According to PBEsol, Cu2GaBS4 [I-4] has a Debye temperature (elastic) of 442.1 K.

According to r2SCAN, SnPbSSe [R3m] (biaxially strained by -3% in the (0001) plane) (remark: doubtful) has a lattice parameter c of 21.41 Å, a calculated density of 6.939 g/cc, a mean nearest-neighbour (NN) spacing of 2.933 Å, a shortest center-to-vertex distance in the S coordination polyhedron of 2.894 Å, a longest S–X distance (X = first-shell neighbor) of 2.969 Å and an out-of-plane strain ε⊥ for the (0001) orientation of 3.068 %.

According to PBEsol, orthorhombic barium disilicide has an average volume per atom of 28 Å^3/atom. As measured, it has a volume of 29.03 Å³/atom (diffraction).

According to LDA, Mg3BeS2Se2 [R3m] has a bulk elastic modulus of 60 GPa.

According to PET-MAD-S 1.6 (machine-learned potential), CsK5Bi2 [P3m1] (remark: without LO-TO splitting) has a highest Γ-point phonon frequency of 120 cm⁻¹.

According to SevenNet-l3i5 (machine-learned potential), Ti4C2GeAl [P-6m2] has a G_Hill of 70.23 GPa, an E_Hill of 180.0 GPa, an elastic stiffness constant C11 of 238.9 GPa, an elastic stiffness constant C12 of 93.60 GPa, an elastic stiffness constant C13 of 81.83 GPa and an elastic stiffness constant C33 of 242.4 GPa.

According to r²SCAN+D4, Cu2LuLaO2Se2 [P4mm] (biaxially strained by -1% in the (100) plane) has an energy relative to the unstrained structure of 1.861 meV per atom and a half-trace of the in-plane stress tensor (compression negative) of -1.804 GPa.

At the PBEsol level, ZnPdLuYO6 [R3] shows a static dielectric constant ε0 of 19.

According to evGW0@r²SCAN, ordered GaTe0.75Se0.25 [Pm] (remark: doubtful) has a calculated VBM–CBM gap of 0.9 eV.

At the PBEsol level, Ge5Se4Te [Immm] (remark: without LO-TO splitting) shows a highest Γ-point phonon frequency of 176 cm⁻¹.

According to BLYP, the Nb-Pt-Cu compound NbPtCu2 [P4/mmm] (remark: without LO-TO splitting) has a highest Γ-point phonon frequency of 178 cm⁻¹.

According to HSE06, ordered Sc0.4In0.4Al0.2N [R-3m] (4.5 GPa) has a calculated direct band gap of 3.133 eV.

According to r2SCAN, ordered Ga0.4Al0.6N [Imm2] (5 GPa) has a lowest zone-center optical phonon frequency (negative if imaginary) of 140.8 cm⁻¹, a mean κ_lat (T = 300 K) of 117.3 W/(m K) and a directionally averaged lattice thermal conductivity at 300 K without isotope scattering of 124.3 W/(m K).

According to HSE06, V2Ta2CN [Imm2] has an electronic DOS in a window of about ±0.2 eV centered on the Fermi energy of 0.562 states/eV per atom.

At the r2SCAN level, LaHgHfP3 (lanthanum mercury hafnium phosphide) [P2_1/m] shows a lowest zone-center optical phonon frequency (negative if imaginary) of -119.7 cm⁻¹.

According to HSE06, perovskite potassium zinc fluoride [Pm-3m] (10 GPa) has a calculated direct band gap of 8.789 eV.

According to r²SCAN+D4, Al3NP2 [P6_3mc] (5 GPa) has a calculated VBM–CBM gap of 0.6 eV.

According to PET-OMat-S+D3(BJ) (machine-learned potential), zinc-blende beryllium oxide (4 GPa) has an average volume per atom of 7 Å^3/atom. In experiments on BeO (P63mc) at ambient pressure, the volume is 6.90 Å³/atom (diffraction).

At the WC level, the Pd-Au compound Pd3Au [R-3m] shows an electronic DOS in a window of about ±0.4 eV centered on the Fermi energy of 1.410 states/eV per atom.

At the PBEsol level, MgCaSrAsSb [Cmc2_1] shows a formation enthalpy of -1.0 eV per atom.

According to PET-OMat-S+D3(BJ) (machine-learned potential), Na4BaAs2 (sodium barium arsenide) [R-3m] has a lowest zone-center optical phonon frequency (negative if imaginary) of 66.33 cm⁻¹.

According to r2SCAN, SrSnO3 [Imma] (+0.75% shear strain between [010] and [100]) has a mean nearest-neighbour (NN) spacing of 2.144 Å, a shortest center-to-vertex distance in the Sr coordination polyhedron of 2.502 Å and a longest Sr–X distance (X = first-shell neighbor) of 2.642 Å.

At the HSE06 level, Fe3Ir [Pm-3n] shows a formation enthalpy of -0.2 eV per atom.

At the PBEsol level, orthorhombic tin monosulfide [Pnma] (4 GPa) shows a lowest zone-center optical phonon frequency (negative if imaginary) of 35.98 cm⁻¹, a mean κ_lat (T = 300 K) of 2.988 W/(m K) and a directionally averaged lattice thermal conductivity at 300 K without isotope scattering of 3.045 W/(m K). Experiment gives SnS (Pnma) at ambient pressure a thermal conductivity of 3.03 W/(m K) (single crystal, 298 K, lattice part, before Se alloying).

According to LDA, SrCdO2 (strontium cadmium oxide) [P3_121] has a calculated VBM–CBM gap of 1.5 eV.

At the MACE-MPA-0 (machine-learned potential) level, Cs3Au2I (cesium gold iodide) [Immm] shows an average volume per atom of 53 Å^3/atom.

According to HSE06, Sr5MgO6 [C2/m] has a calculated VBM–CBM gap of 4.9 eV.

According to HSE06, In5AlN4As2 [P3m1] has an average volume per atom of 18 Å^3/atom.

According to r2SCAN, AlGa2N2P [Cm] (remark: without LO-TO splitting) has a highest Γ-point phonon frequency of 665 cm⁻¹.

At the r2SCAN level, tetragonal potassium azide (-2% [100] uniaxial strain) (remark: without LO-TO splitting) shows a highest Γ-point phonon frequency of 2112 cm⁻¹. In the lab, unstrained KN3 (I4/mcm) shows a highest zone-centre phonon of 2030 cm⁻¹ (powder, IR spectroscopy).

At the PBEsol level, Zr2VCrGe2 (zirconium vanadium chromium germanide) [Immm] shows an electronic DOS in a window of about ±0.4 eV centered on the Fermi energy of 0.547 states/eV per atom, a spin polarisation of the electronic states near the Fermi level of 5.77 %, a highest Γ-point phonon frequency of the simulation cell of 317.7 cm⁻¹ and a maximum local spin moment of 0.400 μ_B.

According to TM, KZrO3 (potassium zirconium oxide) [C2/m] has an average volume per atom of 14 Å^3/atom.